First-principles data

Q: What does HSE06+D3(BJ) give for ordered Ge0.5Sn0.5SSe in Cm, no. 8 (fixed ZrSnS2Se2 cell)?
A: The calculated min. direct gap is 1.211 eV.

Task: estimate the DD-r2SCANH result for CdCu2S4Si in Pmn2_1, no. 31 (fixed MnCu2SiS4 cell).
Answer: calculated min. direct gap 2.554 eV
In experiments on unstrained CdCu2S4Si (orthorhombic, Pmn21), the band gap is 2.45 eV.

Q: What does GFN1-xTB (tight binding) give for wurtzite BP?
A: The calculated min. direct gap is 2.621 eV.
When BP (F-43m) is measured, the smallest direct gap is 4.25 eV (film, photo- and electroreflectance).

Task: estimate the B3LYP result for Si3GeSn2 in I-4m2 (+2% biaxial strain in the (001) plane).
Answer: calculated min. direct gap 0.876 eV